First-principles data

51R-SiC (R3m), +2% biaxial strain in the (0001) plane; GFN1-xTB (tight binding); calculated E_g 2.20 eV [measured: unstrained SiC (hexagonal, P63mc): band gap = 3.26 eV]
CdIn2Te4 (Fmm2, orthorhombic); HSE06@PBE; calculated E_g 1.22 eV [measured: CdIn2Te4 (I-4): band gap = 1.15 eV (indirect)]
Hf2SSe3 (P-3m1, trigonal); PBE+D3(BJ); calculated E_g 0.25 eV [measured: Hf2SSe3 (alloy, P-3m1): band gap = 1.35 eV (300 K, optical absorption edge)]
TiTaWCo9 (P3m1, trigonal); revTPSS; calculated E_g 0.00 eV
TaNbSe8 (P422), +2.4% biaxial strain in the (001) plane, other dimensions held; PBEsol; calculated E_g 0.00 eV
InCuNiSn (F-43m, cubic); LDA (VWN); calculated E_g 0.00 eV
ScInN2 (C2/m, monoclinic), +2.25% shear strain between [001] and [010]; PBE; calculated E_g 1.49 eV
GaCu2InO4 (P2/m); PBE; calculated E_g 0.40 eV
SiGe5N8 (Pm, monoclinic); PBE+D3(BJ); calculated E_g 2.29 eV
MnFe2PdNi8 (P4mm, tetragonal); PBEsol; calculated E_g 0.00 eV
Mg3Zn5S7Se (P3m1, trigonal), +1% biaxial strain in the (11-20) plane; HSE06@PBE; calculated E_g 2.70 eV
B6N5P (R32), at 2 GPa; optB88-vdW; calculated E_g 1.76 eV
Li4SnCO6 (C2, monoclinic), at 16 GPa; HSE06; calculated E_g 5.74 eV
HfTi3N4 (P4/mmm, tetragonal), +0.5% biaxial strain in the (001) plane; PBE; calculated E_g 0.00 eV
CdSnSTe (R3m, rhombohedral); TPSS; calculated E_g 0.56 eV
elpasolite Cs2LiYCl6 (Fm-3m), -0.5% biaxial strain in the (110) plane; HSE06@PBE; calculated E_g 6.54 eV [measured: unstrained Cs2LiYCl6 (Fm-3m): band gap = 7.5 eV (estimate from optical spectroscopy)]
ZrSnS2Se2, 2D sheet, +2% biaxial strain in its plane; LDA; calculated E_g 0.00 eV
In4Ga3As3Sb4 (Cm, monoclinic), at 3 GPa; mBJ; calculated E_g 0.71 eV
h-BN (P6_3/mmc, hexagonal); GW (G₀W₀@PBE); calculated E_g 5.11 eV [measured: band gap = 5.9 eV (hexagonal, direct)]
novgorodovaite (CaCH2O3Cl), -1% biaxial strain in the (001) plane; PBE+D3(BJ); calculated E_g 3.56 eV
Hf3ZrO8 (I-42m); HSE06@PBE; calculated E_g 6.40 eV
Cd8Se5Te3 (P3m1); PBEsol (remark: doubtful: the gap is so narrow that the bands may be crossed or inverted); calculated E_g 0.05 eV
ZrTiO4 (Cmmm, orthorhombic), -2% biaxial strain in the (001) plane; GW (G₀W₀@PBEsol); calculated E_g 3.58 eV [measured: unstrained ZrTiO4 (alloy, Pbcn): band gap = 3.65 eV (diffuse reflectance at room temperature)]
zincblende GaAs; PBE0@PBE; calculated E_g 1.42 eV [measured: band gap = 1.43 eV (sphalerite, at Γ)]